First-principles data

| compound | space group | case | theory | remark | ω_max(Γ) [1/cm] | expt. |
|---|---|---|---|---|---|---|
| AlPS4 | I-4 | - | LDA | without LO-TO splitting | 544 | - |
| yttrium scandium indium nitride YScIn2N4 | P4mm | (001) plane strained biaxially by +2% | HISS | without LO-TO splitting | 692 | - |
| Hf6Al3CN2 | C2/m | - | PBEsol | without LO-TO splitting | 645 | - |
| Ti-Mg compound TiMg | P4/nmm | - | EAM (force field) | without LO-TO splitting | 291 | - |
| barium gold tin telluride BaAu2SnTe4 | I222 | - | r2SCAN | without LO-TO splitting | 184 | - |
| SiP | R-3m | P = 1.5 GPa | optPBE-vdW | without LO-TO splitting | 546 | SiP (Cmc21) at ambient pressure: highest zone-centre phonon = 554 cm⁻¹ (polarised Raman) |
| Ba3Al4O9 | R-3m | - | PBEsol | without LO-TO splitting | 708 | - |
| zirconium carbide Zr3C2 | P-3m1 | (11-20) plane strained biaxially by +0.75% | PBEsol | without LO-TO splitting | 571 | - |
| Sn2SiGe2 | R3m | P = 2 GPa | r2SCAN | without LO-TO splitting | 379 | - |
| molybdenum aluminum gallium antimonide Mo3AlGa2Sb3 | Fmm2 | (100) plane strained biaxially by -0.8% | PET-OMAD-S (machine-learned potential) | without LO-TO splitting | 330 | - |
| Nb-Pd compound Nb2Pd | I4/mcm | (001) plane strained biaxially by -1.6% | r2SCAN | without LO-TO splitting | 291 | - |
| Ti2SiO | R3m | - | HSE06 | without LO-TO splitting | 517 | - |
| Mo-Pt-Ag compound Mo6PtAg | Pm-3 | - | PBEsol | without LO-TO splitting | 254 | - |
| calcium iron silicide CaFe2Si2 | I4/mmm | uniaxial strain ∥ [100]: +1% | PBEsol | without LO-TO splitting | 416 | - |
| PS | C2/c | P = 1 GPa | rVV10 | without LO-TO splitting | 438 | - |
| francium osmium fluoride FrOsF6 | R-3m | - | HSE06 | without LO-TO splitting | 692 | - |